Computed values

With r2SCAN, we obtain for ThCo2Sn2 in P4/nmm an atomic volume of 20 Å3/atom.

Calculations on NaAl(CO3)(OH)2 in Imma with r2SCAN yield an atomic volume of 10 Å3/atom. As measured, NaAl(CO3)(OH)2 (Imma) has a volume of 9.84 Å³/atom (diffraction).